LiRhTiO₄ (#74)
functional: HSE06
net moment: 0.00 μB per atom

TcFe₅ (#164)
functional: r²SCAN
bulk modulus: 188 GPa

BiTa₃O₉ (#11)
functional: the Bethe-Salpeter equation (on r2SCAN's bands, from G0W0's gap)
calculated photon energy of the first bright exciton (counted from G0W0's gap): 4.52 eV

PbCuAsO4 (P-1)
functional: r2SCAN+U+rVV10
net moment: 0.00 μB per atom

(112)-oriented Ni₄SnAs₃ surface (#44), spin polarisation off
functional: r²SCAN
surface energy: 1.01 J/m²

NaSb (#14)
functional: HSE06
volume: 29.8 Å³ per atom
observed: volume = 29.80 Å³/atom (diffraction)

Li₂ZnSnTe₄ (#121)
functional: HSE06
calculated band gap: 1.34 eV

AgIn₂PSe₂ (#119), element: Ag
functional: a learned potential, harmonic, on a structure that the potential relaxed and DFT didn't
lowest optical phonon at Γ (negative if imaginary) by a learned potential: 31 cm⁻¹
highest phonon at Γ without the LO shift by a learned potential: 330 cm⁻¹
lowest phonon among the waves that double the cell (negative if imaginary) by a learned potential: 22 cm⁻¹
most imaginary phonon (negative, or 0 if there is none) by a learned potential: 0 cm⁻¹
top of the phonon spectrum by a learned potential: 346 cm⁻¹
mean phonon frequency by a learned potential: 156 cm⁻¹

Ti₅Ge₂C₃ (#166)
functional: r²SCAN
density: 5.51 g/cm³
energy above competing phases: -2 meV/atom
cohesive energy: 6.33 eV/atom
states at Fermi level: 0.27 per eV per atom

(123̄1)-oriented langasite-type Sr₃Ga₃TaSi₂O₁₄ surface
functional: r²SCAN
surface energy: 1.33 J/m²

AuAlTe2 (Ibam)
functional: r²SCAN
electronic permittivity by r2SCAN: 8.34

(103)-oriented Zn₂GeS₄ surface (#82)
functional: r²SCAN
remark: may be polar
surface energy: 0.64 J/m²

(110)-oriented Ni₅ZnAl₂ surface (#65), spin polarisation off
functional: r²SCAN
surface energy: 2.23 J/m²

La2Ni4ZnGe3 (P-4m2)
functional: r²SCAN
net moment: 0.00 μB per atom

TiV₆Cr (#200)
functional: r²SCAN
net moment: 0.01 μB per atom

Sr2Nb2O7 (Cmc21)
functional: G0W0 from r2SCAN
complexity factor of the electrons by G0W0: 1.2
electron mass by G0W0, in the lightest direction: 0.63 mₑ
electron mass by G0W0, in the heaviest direction: 4.67 mₑ
assured complexity factor of the electrons by G0W0: 1.2
assured density-of-states mass of the electrons by G0W0: 1.48 mₑ